Computed values

LDA gives an In-on-Mg substitution in MgSnPAs (I2$_{1}$2$_{1}$2$_{1}$) (1 in every 10 substituted) a calculated maximum gap around the Fermi energy of 0.593 eV and a calculated occupied-unoccupied gap of 0.000 eV. HSE06 gives a neutral O vacancy defect (3-fold site) in CaTiO$_{3}$ (Imma) (periodic cell with 40 atoms) (remark: doubtful: the moment doesn't fit the electron count, so bands are partly filled on this k-mesh) a calculated maximum gap around the Fermi energy of 2.878 eV, a calculated occupied-unoccupied gap of 0.000 eV, a total spin magnetic moment of the cell of 1 Bohr magnetons and a maximum site-projected spin moment of 0.084 Bohr magnetons. In experiments on undoped CaTiO3 (perovskite), the band gap is 3.5 eV (approximate value). r2SCAN predicts that In3Ga2Al3As8 (Cm) has a calculated maximum gap around the Fermi energy of 0.657 eV and a calculated occupied-unoccupied gap of 0.657 eV. PBE0 gives Ag3PS4 (Pmn21) a calculated maximum gap around the Fermi energy of 2.909 eV and a calculated occupied-unoccupied gap of 2.909 eV. As measured, it has a band gap of 2.43 eV (powder, diffuse reflectance). HSE06 predicts that Cu substituting for Zn (site 3 of 5) in Be5Zn5S8Te2 (Cm) (1 in 10) has a calculated maximum gap around the Fermi energy of 1.520 eV and a calculated occupied-unoccupied gap of 0.000 eV. r2SCAN gives a neutral Li interstitial in RbCrSe$_{2}$ (R-3m) (periodic cell with 28 atoms) a calculated maximum gap around the Fermi energy of 1.185 eV and a calculated occupied-unoccupied gap of 0.000 eV. RS-DDH predicts that a Ga-on-Cd substitution in RuCd$_{2}$C$_{6}$N$_{6}$ (P-31m) (1 in every 6 substituted) has a calculated maximum gap around the Fermi energy of 2.464 eV, a calculated occupied-unoccupied gap of 1.774 eV, a total spin magnetic moment of the cell of 1 Bohr magnetons and a maximum site-projected spin moment of 0.279 Bohr magnetons. HSE06 predicts that a Lu-on-Zr substitution (site 2 of 2) in CaZrGeO$_{5}$ (P-1) (1 in every 4 substituted) has a calculated maximum gap around the Fermi energy of 4.440 eV, a calculated occupied-unoccupied gap of 0.222 eV, a total spin magnetic moment of the cell of 1 Bohr magnetons and a maximum site-projected spin moment of 0.421 Bohr magnetons. HSE06 predicts that a vanadium-on-Al substitution in 2H-AlN (1 in every 36 substituted) (remark: doubtful) has a calculated maximum gap around the Fermi energy of 3.504 eV. In the lab, undoped AlN (2H, P63mc) shows a band gap of 6.2 eV (300 K). HSE06 predicts that a neutral Te interstitial in Mg2CdHg4Te7 (Cm) (42-atom cell) has a calculated maximum gap around the Fermi energy of 0.744 eV and a calculated occupied-unoccupied gap of 0.744 eV. PBE0 predicts that a Co-on-Ga substitution in AgCd$_{2}$GaS$_{4}$ (Pmn2$_{1}$) (1 in every 4 substituted) has a calculated maximum gap around the Fermi energy of 2.115 eV, a calculated occupied-unoccupied gap of 2.115 eV, a total spin magnetic moment of the cell of 4 Bohr magnetons and a maximum site-projected spin moment of 2.810 Bohr magnetons. As measured, undoped AgCd2GaS4 (orthorhombic, Pmn21) has an optical gap of 2.15 eV (300 K). HISS predicts that RbScIn2Cl6 (R3) has a calculated maximum gap around the Fermi energy of 4.708 eV and a calculated occupied-unoccupied gap of 4.708 eV. HSE06 gives a N-on-O substitution (site 2 of 2) in LiLa$_{2}$AuO$_{2}$Te$_{2}$ (P-4m2) (1 in every 8 substituted) a calculated maximum gap around the Fermi energy of 1.877 eV and a calculated occupied-unoccupied gap of 0.000 eV. PBEsol+D3(BJ) predicts that a neutral Hg vacancy defect in SrHgO$_{2}$ (R-3m) (periodic cell with 28 atoms) has a calculated maximum gap around the Fermi energy of 1.879 eV and a calculated occupied-unoccupied gap of 0.164 eV. HSE06 predicts that Sb substituting for Te (next to 3 Cd and 1 Mg) in Mg3Cd3S4Te2 (P3m1) (1 in 8) (remark: doubtful) has a calculated maximum gap around the Fermi energy of 0.228 eV, a total spin magnetic moment of the cell of 0.000 Bohr magnetons and a maximum site-projected spin moment of 0.000 Bohr magnetons. rev-vdW-DF2 predicts that a neutral Se vacancy defect (site 3 of 3) in ordered In$_{0.75}$Ga$_{0.25}$Se$_{0.75}$S$_{0.25}$ (R3m) (periodic cell with 32 atoms) has a calculated maximum gap around the Fermi energy of 0.397 eV and a calculated occupied-unoccupied gap of 0.397 eV. PBEsol predicts that a Se-on-As substitution in Ba$_{2}$ZnAsSb (P2$_{1}$/m) (with 12.5% selenium) (remark: doubtful) has a calculated maximum gap around the Fermi energy of 0.250 eV. r²SCAN0 predicts that a Zn-on-Cd substitution (next to 4 Se) in ordered Cd$_{0.8}$Hg$_{0.2}$S$_{0.6}$Se$_{0.4}$ (Cm) (1 in every 12 substituted) has a calculated maximum gap around the Fermi energy of 2.234 eV and a calculated occupied-unoccupied gap of 2.234 eV. revM06 gives Cu$_{2}$ZnGeTe$_{4}$ (I-4) (remark: doubtful) a calculated maximum gap around the Fermi energy of 2.271 eV and a calculated occupied-unoccupied gap of 2.271 eV. rVV10 predicts that a Hf-on-Sn substitution in 4H-SnS$_{2}$ (with 12.5% hafnium) has a calculated maximum gap around the Fermi energy of 0.394 eV and a calculated occupied-unoccupied gap of 0.394 eV. Experimentally, undoped SnS2 (4-layer polytype, P63mc) has a band gap of 2.22 eV (optical absorption). HSE06 gives Cu substituting for Te (site 1 of 5) in Ga7Te10 (R32) (1 in 20) a calculated maximum gap around the Fermi energy of 0.856 eV and a calculated occupied-unoccupied gap of 0.000 eV. PBE0 gives Sc$_{2}$In$_{3}$GaN$_{6}$ (C2/m) a calculated maximum gap around the Fermi energy of 2.139 eV and a calculated occupied-unoccupied gap of 2.139 eV. r2SCAN gives a neutral Te vacancy (site 1 of 3) in HgAl2SeTe3 (P1) (35-atom cell) a calculated maximum gap around the Fermi energy of 1.489 eV and a calculated occupied-unoccupied gap of 1.489 eV. LDA predicts that a Li-on-Ag substitution in AgAsO$_{3}$ (R-3) (1 in every 8 substituted) has a calculated maximum gap around the Fermi energy of 0.625 eV and a calculated occupied-unoccupied gap of 0.625 eV.